Computed values

Within HSE06@PBE, a neutral vacancy on the O sublattice (site 5 of 6) in Ga3AlO6 in Cm (30-site supercell) is found to have a theoretical widest gap near the Fermi level of 3.596 eV and a theoretical gap between filled and empty levels of 3.596 eV. In experiments on Al0.5Ga1.5O3 (alloy, monoclinic beta, C2/m), the band gap is 5.15 eV (film, XPS energy loss onset). A Ge-on-Si substitution in silicon(IV) oxide in I41/amd (sublattice concentration 1/10) was studied in PBE+D3, where its theoretical widest gap near the Fermi level equals 5.145 eV and its theoretical gap between filled and empty levels equals 5.145 eV. As measured, undoped SiO2 (amorphous, fused silica) has a band gap of 8.9 eV.